Calculated properties

Crystal & Symmetry & System & measured & Functional & Remark & Calculated band gap E$_{g}$ [eV] \\
\hline
Sr$_{2}$NiO$_{2}$Br$_{2}$ & I4/mmm, #139 & (001)-layered antiferromagnetic order & - & r2SCAN+D3(BJ) & - & 0.00 \\
demicheleite-(I) (BiSI) & Pnma & - & band gap = 1.59 eV & PBE0@PBE & - & 3.18 \\
Ni$_{3}$Cu$_{4}$ & R3m, #160 & - & - & DFT-PBEsol & - & 0.00 \\
RuCu$_{3}$Al$_{5}$ & I$\bar{4}$m2, #119 & uniaxial strain ∥ [100]: -1.2% & - & DFT (LDA) & - & 0.00 \\
MoSn$_{2}$SSe$_{5}$ & P3m1, #156 & - & - & DFT-HSE06 & - & 0.00 \\
YNaSn$_{2}$S$_{4}$ & P2/m, #10 & - & - & EV93 & - & 1.07 \\
thortveitite-type Sc2Ge2O7 & C2/m & at 3 GPa & - & DFT-PBEsol & - & 4.44 \\
MoAl$_{12}$ & Im$\bar{3}$, #204 & - & - & DFT-HSE06 & - & 0.00 \\
Sc$_{2}$Ti$_{6}$N & Fm$\bar{3}$m, #225 & uniaxial strain ∥ [001]: -3% & - & DFT-r2SCAN & - & 0.00 \\
BeIn$_{2}$SiN$_{4}$ & I$\bar{4}$2m, #121 & - & - & DFT (LDA) & - & 1.34 \\
LiScTi$_{2}$O$_{6}$ & R3, #146 & - & - & DFT-HSE06 & - & 4.97 \\
In6GaN7 & R3 & -2.4% uniaxial strain along [1-100] & - & DFT-HSE06 & - & 0.68 \\
beta-Ga$_{2}$Se$_{3}$ & - & uniaxial strain ∥ [010]: +1% & unstrained Ga2Se3 (β, Cc): band gap = 1.96 eV (300 K, indirect, electroabsorption) & M05-2X & - & 4.69 \\
HfTa$_{2}$N & P4/nmm, #129 & - & - & r2SCAN-L & - & 0.00 \\
Re5Fe & Cmmm & on the lattice of Mn5Fe & - & EV93 & - & 0.00 \\
ZrSeTe & I2$_{1}$2$_{1}$2$_{1}$, #24 & uniaxial [010] strain of +1%, laterally clamped & - & M06-2X & - & 3.79 \\
Zr2TiHfS8 & P-3m1 & - & - & DFT-HSE06 & - & 1.20 \\
CaRuO$_{4}$ & I4$_{1}$/amd, #141 & -3% biaxial (001) strain at constant perpendicular cell length & - & PBEsol+DMFT & - & 0.00 \\
Al$_{4}$B$_{2}$As$_{5}$Sb & P3m1, #156 & - & - & WC & - & 0.00 \\
Co2Cu7 & P-31m & - & - & mBEEF & - & 0.00 \\
Co2NiPd & P21/m & on the lattice of Co2NiCu & - & PBEsol+DMFT & - & 0.00 \\
Ba2SnTe3 & C2/c & +1.5% biaxial strain in the (001) plane, other dimensions held & - & B1WC & - & 2.50 \\
MgIrLi$_{2}$ & P4/mmm, #123 & - & - & DFT-HSE06 & - & 0.00 \\
UNCl & P4/nmm & +3% uniaxial strain along [001] & - & DFT-HSE06 & doubtful & 0.60 \\